DFT results

| compound | space group | system | method | remark | result | experiment |
|---|---|---|---|---|---|---|
| tetragonal LaZnSbO | P4/nmm, #129 | - | PBE | doubtful: the gap is so narrow that the bands may be crossed or inverted | calculated lowest direct bandgap 0.132 eV | - |
| orthorhombic SbNbSe4 | Cmmm, #65 | - | PET-OMAD-S (machine-learned potential) | - | formation energy per atom -0.31 eV per atom | - |
| monoclinic AlCl3 (aluminum trichloride) | C2/m, #12 | -2.25% biaxial strain in the (001) plane, other dimensions held | PET-MAD-S 1.6+D3(BJ) (machine-learned potential) | - | strain energy E_s 7.987 meV atom⁻¹; ⟨σ_∥⟩ (tension positive) -2.719 GPa | - |
| Y2Sc2GaN5 | R3m | on the lattice of Y2Sc2InN5 | PBEsol | - | direction-averaged hole mass m_h (harmonic mean) 0.576 m₀ | - |
| rhombohedral Ga4AlP4As | R3m, #160 | - | GFN1-xTB (tight binding) | - | mean atomic volume 22.5 Å³/atom | - |
| double perovskite La2CrFeO6 | R-3 | -3% uniaxial strain along [0001] | PBE | not the ground state | mean atomic volume 12.0 Å³/atom | - |
| orthorhombic PdNiAg2 | Pmmm, #47 | +0.8% biaxial strain in the (010) plane | PBE | - | a 2.822 Å; cell parameter along the b axis 3.890 Å; unit-cell edge length c 5.637 Å; calculated density 10.22 g/cm³; mean nearest-neighbor separation 2.752 Å; shortest bond length from Ag to its first coordination sphere 2.719 Å | - |
| cubic VCoSi | F-43m, #216 | -3% biaxial strain in the (001) plane, other dimensions held | PBE | - | direction-averaged hole mass m_h (harmonic mean) 0.641 m₀; strain energy E_s 36.38 meV atom⁻¹; ⟨σ_∥⟩ (tension positive) -15.70 GPa | - |
| LaLuO3 | Pnma | +3% uniaxial strain along [001] | MACE-MPA-0+D3(BJ) (machine-learned potential) | - | mean atomic volume 14.5 Å³/atom | - |
| cubic NiCl2 (nickel dichloride) | Fm-3m, #225 | at 3 GPa | rev-vdW-DF2 | - | mean atomic volume 17.6 Å³/atom | NiCl2 (R-3m) at ambient pressure: volume = 20.31 Å³/atom (diffraction) |
| rhombohedral CoNiSi2As2 | R3m, #160 | +3.6% shear strain between [1-100] and [11-20] | PET-OMat-S (machine-learned potential) | - | strain energy E_s 0.800 meV atom⁻¹; shear stress τ 0.506 GPa | - |
| monoclinic CsP2BiSe6 | P21, #4 | - | PBE | doubtful | direction-averaged hole mass m_h (harmonic mean) 2.769 m₀ | - |
| SiGe7 | Pmm2 | - | r2SCAN | - | min. optical phonon freq. at Γ (imag. as negative) 80.32 cm^-1 | - |
| cubic perovskite rubidium manganese trifluoride | - | - | WC | - | maximum local spin moment 4.373 μB | - |
| corundum V2O3 | R-3c | at 2 GPa | PBEsol | - | calculated E_g 0.00 eV | V2O3 (phase not stated) at ambient pressure: band gap = 0.6 eV (approximate, insulating phase below about 150 K) |
| rhombohedral Hf3Ni4 | R-3, #148 | - | r2SCAN | - | mean atomic volume 15.0 Å³/atom | - |